Calculations on BaSi2O5(100) on a cubic ZnS(111)A substrate with r2SCAN+rVV10 yield a work of interfacial separation of 0.480 J/m2, a shortest nearest-neighbor distance across the interface of 2.04 Å and a dipole-induced potential shift at the interface of -1.71 eV.
With r2SCAN+rVV10, we obtain for CaO2H2(0001) on a GaGeTe(0001) substrate a work of interfacial separation of 0.205 J/m2, a shortest nearest-neighbor distance across the interface of 2.62 Å and a dipole-induced potential shift at the interface of -0.161 eV.
Calculations on Ru(0001) on a MgO2H2(0001) substrate with r2SCAN+rVV10 (remark: this method failed a lab check: work of separation) yield a work of interfacial separation of 0.478 J/m2.
With r2SCAN+rVV10, we obtain for Ag3Sn(100) on an AlN(10-10) substrate (remark: this method failed a lab check: work of separation) a work of interfacial separation of 1.58 J/m2.
With PBEsol, we obtain for InNi3 (space group P63/mmc, no. 194) a shear modulus μ of 63 GPa and a Young's modulus (Y) of 169 GPa.
With r2SCAN, we obtain for FeB (space group I41/amd, no. 141) a site magnetic moment (max.) of 2.19 μB, a magnetization of 1.52 T, a magnitude of the spin polarization at the Fermi level of 39 % and an energetic preference for ferromagnetism over the lowest-lying alternative ordering of 29 meV per magnetic atom. Experimentally, FeB (Pnma) has an ordered moment of 1.1 μB (for Fe, 4 K, magnetisation) and a saturation moment per atom of 0.56 μB (extrapolated to 0 K).
With r2SCAN+rVV10, we obtain for a Mo0.25W0.75S2/MoS2 heterobilayer an interlayer binding energy per unit area of 17.8 meV/Å², an interfacial distance of 3.41 Å and an interface dipole (ID) of -0.00472 eV.
With r2SCAN+rVV10, we obtain for Pmmn Cu3Al(021) on P-3m1 MgI2(0001) (remark: this method failed a lab check: work of separation) a work of interfacial separation of 0.276 J/m2.
With r2SCAN+rVV10, we obtain for ScS(100) on an Ac(100) substrate a work of interfacial separation of 1.14 J/m2, a shortest nearest-neighbor distance across the interface of 3.02 Å and a work function difference (ScS minus Ac) of 0.114 eV.
Calculations on a HfNi gate on amorphous ZrO2 with r2SCAN (remark: a learned potential made the glass; this method failed a lab check: effective work function on HfO₂) yield a WF_eff of 3.71 eV.
Calculations on D023 Al3Zr with the RPA on formation and cohesion (on r2SCAN's orbitals) (remark: from hcp Zr) yield a ΔEf^RPA of -0.52 eV/atom. Experiment gives it a formation enthalpy of -0.5348 eV/atom (D023 tetragonal (tI16), 298 K, solution calorimetry in liquid Al).
Calculations on Rh(100) on a CaS(100) substrate with r2SCAN+rVV10 (remark: this method failed a lab check: work of separation) yield a work of interfacial separation of 1.59 J/m2.
With r2SCAN+rVV10, we obtain for LiF(100) on a BaO(100) substrate, coincidence cell 2 a work of interfacial separation of 0.412 J/m2, a shortest nearest-neighbor distance across the interface of 1.96 Å and a dipole-induced potential shift at the interface of 0.571 eV.
With r2SCAN+rVV10 with HSE06 band edges, we obtain for P63/mmc BN(0001) on R-3m AgScO2(0001) a barrier height for holes going from BN to AgScO2 of -2.25 eV and a barrier height for electrons going from AgScO2 to BN of -0.253 eV.
Calculations on P-3m1 TiSe2(0001) on Fm-3m SrTe(100) with r2SCAN+rVV10 yield a shortest nearest-neighbor distance across the interface of 3.31 Å and a dipole-induced potential shift at the interface of 0.852 eV.
With r2SCAN+rVV10, we obtain for P63/mmc La(0001) on P63mc ZnO(0001)B, fit 2 a shortest nearest-neighbor distance across the interface of 2.41 Å and a dipole-induced potential shift at the interface of 0.603 eV.
Calculations on HfTe2(0001) on a Na2Te(111) substrate with r2SCAN+rVV10 (remark: this method failed a lab check: work of separation) yield a work of interfacial separation of 0.262 J/m2.
Calculations on the (10-11) surface of TaNbN2 (space group P-6m2) with r2SCAN yield a specific surface energy of 3.04 J/m2.
With r2SCAN+rVV10, we obtain for Rh(001) on SrHfO3(001) (orthorhombic perovskite structure) a film–substrate separation of 1.55 Å.
Calculations on the AgTaO3–CaSnO3 heterointerface, pseudomorphic on GdScO3(001) with a dielectric-dependent hybrid+SOC (remark: this method failed a lab check: barrier for electrons) yield a barrier height for electrons going from AgTaO3 to CaSnO3 of 0.352 eV.
With r2SCAN+rVV10, we obtain for Pt2Ge3(100) on a NbO2(100) substrate a shortest nearest-neighbor distance across the interface of 1.81 Å and a dipole-induced potential shift at the interface of 1.09 eV.
Calculations on Au(111) on a PbI2(0001) [4H polytype] substrate with r2SCAN+rVV10 yield a shortest nearest-neighbor distance across the interface of 3.13 Å and a dipole-induced potential shift at the interface of 0.849 eV.
Calculations on a MoO3/BiOBr heterobilayer with r2SCAN+rVV10 yield an interlayer binding energy per unit area of 7.98 meV/Å² and an interfacial distance of 3.02 Å.
Calculations on ordered NaMg1.2Zn0.8AlS4 (space group Pc, no. 7) with r2SCAN yield a magnetic moment of 0.00 μB/atom.
Calculations on the Xe(100)/ScN(100) interface with r2SCAN+rVV10 with HSE06 band edges yield a barrier height for holes going from Xe to ScN of -4.25 eV and a barrier height for electrons going from ScN to Xe of 1.80 eV.
Calculations on an InPt gate on amorphous Al2O3 with r2SCAN (remark: a learned potential made the glass; this method failed a lab check: effective work function on HfO₂) yield a WF_eff of 4.26 eV.
With PBEsol, we obtain for Co6WTa(30-31) surface (space group P-6m2, no. 187) (non-spin-polarized) a specific surface energy of 3.47 J/m2.
With r2SCAN+rVV10 with HSE06 band edges, we obtain for TiAlN2(001) [rock salt (100)] deposited on InF3(01-12) (remark: this method failed a lab check: a barrier's change between two metals on one substrate) an n-type Schottky barrier of -0.0757 eV and a p-type Schottky barrier of 6.51 eV.
With r2SCAN+rVV10 with HSE06 band edges, we obtain for the PrSF(001)/NdSF(001) interface (remark: 4f levels left out) a barrier height for holes going from PrSF to NdSF of -0.123 eV and a barrier height for electrons going from NdSF to PrSF of -0.0994 eV.
With r2SCAN, we obtain for Mo2NbBC (space group Cmcm, no. 63) a cell volume per atom of 12.0 Å3/atom.
Calculations on CrB-type TaB with r2SCAN yield a mass density of 14.18 g/cm3, a formation energy with respect to competing phases of -69 meV per atom, a cohesive energy of the solid of 7.96 eV/atom and a density of states at the Fermi level of 0.20 per eV per atom. Experimentally, it has a density of 14.29 g/cm³ (orthorhombic, X-ray density).
Calculations on P4/nmm LaOF(101) on P63/mmc YSF(0001) with r2SCAN+rVV10 with HSE06 band edges yield a barrier height for holes going from LaOF to YSF of -0.897 eV and a barrier height for electrons going from YSF to LaOF of 1.96 eV.